Benchmark for ZnTeO3 (Pbca)

Density
- calculated, r2SCAN: 5.56 g/cm³
- calculated, r2SCAN+rVV10: 5.7 g/cm³
- expt.: 5.31 g/cm³ (experimental, not X-ray density)

Formation energy
- calculated, r2SCAN: -1.327 eV/atom
- calculated, r2SCAN+rVV10: -1.371 eV/atom
- expt.: -717.4 kJ/mol, or -1.487 eV/atom (formation enthalpy, crystalline)

Volume
- calculated, r2SCAN: 14.4 Å³/atom
- calculated, r2SCAN+rVV10: 14.04 Å³/atom
- expt.: 14.46 Å³/atom (diffraction)